DFT results

According to HSEsol, o-terbium manganite has a unit cell dimension a of 5.823 angstrom, a b of 7.269 angstrom and a c-axis length of 5.231 angstrom. Experimentally, it has a = 5.302, b = 5.856, c = 7.401 Å (orthorhombic distorted perovskite, single crystal, 300 K, Pbnm setting, diffraction, on the paper's own axes).
According to revTPSS, monoclinic MoO2 in P21/c has a magnetic moment per atom of 0.0 μB/atom.
At the LAK level, La2ZrS5 in Pnma shows a unit cell dimension a of 11.872 angstrom, a b of 8.243 angstrom and a c-axis length of 7.574 angstrom. Measurements on it find a = 11.478, b = 8.201, c = 7.38 Å (100 K, diffraction, on the paper's own axes).
According to B3LYP, C54 titanium disilicide has a c33 of 373 GPa, a c44 of 75.6 GPa and a c66 of 104 GPa.
At the HSE level, potassium triborate (KB3O5) in P21/c shows a calculated Eg^dir of 6.92 eV.
According to BEEF-vdW, GdNi in Cmcm has a ΔEf of -0.4 eV atom⁻¹. As measured, GdNi (Cmcm) has a formation enthalpy of -60 kJ/mol (298 K, high temperature calorimetry).
According to BLYP, manganese phosphorus trisulfide (MnPS3) in C2/m (remark: it relaxed far from the starting structure) has a cell volume per atom of 42 Å³ per atom.
According to rVV10, CoGa2O4 in Imma (remark: in its own antiferromagnetic order) has a magnetic moment per atom of 0.0 μB/atom.